Calculated properties

crystal; space group; method; E_form [eV/atom]; experiment
Zn6As3Br2Cl; Pbam, no. 55; r2SCAN+rVV10; -0.5; -
ReLaO4F2; P21/c, no. 14; r2SCAN+rVV10; -2.9; -
HfCuCsSe3; Cmcm, no. 63; r2SCAN+rVV10; -1.3; -
Ti3Hf2MgN6; C2/m, no. 12; DFT-r2SCAN; -1.8; -
V3Al2MgO8; R-3m, no. 166; DFT-r2SCAN; -2.9; -
Zr8AgAl2Pb4N4; Pmm2; DFT-r2SCAN; -0.9; -
GaCsH3; P-3m1, no. 164; DFT-r2SCAN; -0.3; -
Ac4Co3MoO12; P21/c; r2SCAN+U; -2.7; -
Fe2MgO4; C2221, no. 20; DFT-r2SCAN; -2.1; Fe2MgO4 (Fd-3m): formation enthalpy -349.9 kcal/mol (298 K)
Ba2Si3O8; P21, no. 4; DFT-r2SCAN; -3.2; Ba2Si3O8 (P21/c): formation enthalpy -1000.2 kcal/mol (298 K)
Sm2BeGa2O7; P-421m; DFT-r2SCAN; -2.9; -
Ta2FeOsAl2; C2/m; DFT-r2SCAN; -0.4; -
Os2Ti5O2; P4/mmm, no. 123; DFT-r2SCAN; -1.6; -
SnThN; P4/nmm, no. 129; DFT-r2SCAN; -1.4; -
CoHfB2O6; R-3, no. 148; DFT-HSE06; -2.7; -
Pd4Y3; R-3, no. 148; DFT-r2SCAN; -0.9; formation enthalpy -649.6 kJ/mol, or -0.9618 eV/atom (powder, direct synthesis calorimetry at 1473 K)
Gd2Ge2O7; P41212, no. 92; DFT-r2SCAN; -2.8; -
RuCa26C27Se9; P3m1, no. 156; DFT-HSE06; -0.6; -
Ga9Ge2SiBiAs5; Cm; DFT-r2SCAN; -0.2; -
Sc2MgCo2; P4/mbm; DFT-r2SCAN; -0.1; -
Al2O3; Imma, no. 74; DFT-HSE06; -3.1; Al2O3 (α, R-3c): formation enthalpy -1675.7 kJ/mol, or -3.4735 eV/atom
La2GeSi; P21/m, no. 11; DFT-r2SCAN; -0.9; -
CsPt4Ge4; I4/m; DFT-r2SCAN; -0.5; -
Na4Al3Ge3O14N; Cc, no. 9; DFT-r2SCAN; -2.2; -